body-centered cubic Nb
functional: PBEsol
density: 8.825 g/cm³
mean distance to the nearest neighbour: 2.832 Å
lattice constant a: 3.270 Å
mean distance from the Nb site to its 8 nearest neighbours: 2.832 Å
expt.: density 8.55 g/cm³ (annealed sheet), a = 3.3 Å (293 K, X-ray diffraction)

bcc Fe
functional: MEAM (force field)
volume: 12 Å³ per atom
expt.: volume 11.64 Å³/atom (10 K, diffraction)

MoRe$_{3}$ (#194)
functional: PBE
calculated band gap: 0.0 eV

Zr$_{2}$CSn MAX phase, (0001)-plane biaxial strain: +1.5%
functional: PET-OMat-S (machine-learned potential)
energy relative to the unstrained cell: 6.230 meV/atom
mean in-plane stress, positive in tension: 3.593 GPa

Nb2VPd7Ni2 (Pmmn)
functional: PBE
lattice constant a: 5.472 Å
lattice constant b: 13.37 Å
lattice constant c: 4.819 Å

La$_{4}$N$_{2}$Se$_{3}$ (#58)
functional: HSE06
calculated band gap: 1.9 eV

Ir$_{2}$B$_{3}$ (#12), uniaxial strain ∥ [001]: +0.75%
functional: r²SCAN
volume: 10 Å³ per atom

Na3VAs2Cl2 (Fmm2), at 1 GPa
functional: SCAN
volume: 23 Å³ per atom

natrite (Na$_{2}$CO$_{3}$), (001)-plane biaxial strain: +1.2%
functional: PBE
lowest optical phonon at the zone centre (negative if imaginary): -82.10 cm⁻¹
mean electronic relative permittivity: 2.320
long-wavelength refractive index (mean over directions): 1.523
expt.: unstrained Na2CO3 (C2/m): refractive index 1.535 (powder)

zircon-type LuVO4 (I41/amd), +1.5% uniaxial strain along [001]
functional: PBE
volume: 13 Å³ per atom
expt.: unstrained LuVO4 (I41/amd): volume 12.80 Å³/atom (298 K, diffraction)

ZnBiF$_{6}$ (#148)
functional: PBE
density of states within about 0.2 eV of the Fermi level: 0.270 states/eV per atom

Sr2HfNbO6 (#87)
functional: SevenNet-l3i5 (machine-learned potential)
remark: without LO-TO splitting
highest zone-center phonon: 772 cm⁻¹

Co$_{5}$Pd$_{3}$ (#12), uniaxial strain ∥ [010]: -1.5%
functional: PBEsol
calculated band gap: 0.0 eV

Pb$_{2}$SnS$_{3}$ (#164)
functional: HSE06
calculated band gap: 0.3 eV

rock-salt PbTe (Fm-3m)
functional: PBE
volume: 35 Å³ per atom
expt.: volume 29.18 Å³/atom (diffraction)

fluorite-type PtAl$_{2}$, (001)-plane biaxial strain: +2%
functional: PBEsol
lowest optical phonon at the zone centre (negative if imaginary): 228.0 cm⁻¹

MgSc$_{4}$CdAl$_{2}$ (#166)
functional: LDA
bulk modulus: 79 GPa

ordered GaTe$_{0.5}$Se$_{0.5}$ (#187), at 4 GPa
functional: r²SCAN
calculated band gap: 0.4 eV
expt.: GaTe0.5Se0.5 (alloy, monoclinic, C2/m): band gap 1.8 eV (nanostructure, photoluminescence)

B3 AlAs
functional: GLLB-SC
calculated smallest direct gap: 3.125 eV
expt.: smallest direct gap 3.03 eV (zincblende, 300 K, excitonic gap, high impurity content, photoluminescence)

Ni$_{4}$AuCuSn$_{2}$ (#166), (10$\bar{1}$0)-plane biaxial strain: -3.6%
functional: PBE
calculated band gap: 0.0 eV

zinc-blende AgBr
functional: vdW-DF-C09
volume: 29 Å³ per atom
expt.: AgBr (Fm-3m): volume 24.07 Å³/atom (diffraction)

rock-salt TaC (Fm-3m)
functional: PBEsol
volume: 11 Å³ per atom
expt.: volume 11.04 Å³/atom (diffraction)

Pb$_{4}$SnSe$_{3}$Te$_{2}$ (#8)
functional: PET-OMAD-S (machine-learned potential)
volume: 30 Å³ per atom

rutile VO$_{2}$
functional: PBEsol
lattice constant a: 4.538 Å
lattice constant c: 2.804 Å
density: 4.771 g/cm³
mean distance to the nearest neighbour: 1.905 Å
expt.: a = 4.54 Å (rutile, X-ray diffraction), density 4.65 g/cm³ (tetragonal, theoretical density)

TaVS$_{5}$ (#107)
functional: PET-MAD-S 1.6 (machine-learned potential)
remark: without LO-TO splitting
highest zone-center phonon: 467 cm⁻¹

ordered Sn$_{0.2}$Ge$_{0.8}$Te (#8), (001)-plane biaxial strain: +2.4%
functional: r²SCAN
remark: doubtful
electron effective mass: 0.20 electron masses

Y$_{2}$InGaO$_{6}$ (#187)
functional: PBE
formation energy: -2.6 eV per atom

MgPb$_{3}$O$_{4}$ (#107), (001)-plane biaxial strain: +1.5%
functional: LDA
energy relative to the unstrained cell: 3.637 meV/atom
mean in-plane stress, positive in tension: 2.113 GPa

TaCrN$_{2}$ (#44), in the TaNbN$_{2}$ lattice
functional: optB88-vdW
density of states within about 0.2 eV of the Fermi level: 0.534 states/eV per atom
mean Fermi velocity: 1.883 10⁵ m/s
spin polarisation near the Fermi level: 81.22 %
largest spin moment on one atom: 1.231 μB

wurtzite AlP (P63mc), at 1 GPa
functional: PBEsol
lattice constant a: 3.847 Å
lattice constant c: 6.316 Å
density: 2.377 g/cm³
mean distance to the nearest neighbour: 2.358 Å
shortest distance from P to its first shell of neighbours: 2.358 Å
longest distance from P to its first shell of neighbours: 2.367 Å
expt.: AlP (cubic, F-43m) at ambient pressure: density 2.4 g/cm³ (300 K)

BaSb$_{2}$O$_{6}$ (#162), +1.6% biaxial strain in (0001), no Poisson relaxation
functional: PBEsol
mean distance to the nearest neighbour: 2.107 Å
shortest distance from O to its first shell of neighbours: 2.028 Å
longest distance from O to its first shell of neighbours: 2.028 Å

Pb$_{2}$TiZrO$_{6}$ (#25)
functional: MACE-MPA-0 (machine-learned potential)
remark: doubtful: it relaxed to a cell whose proportions differ from the given one's by over 8%
bulk modulus: 64 GPa
expt.: PbZr0.5Ti0.5O3 (alloy): bulk modulus 76 GPa (ceramic, sample possibly porous)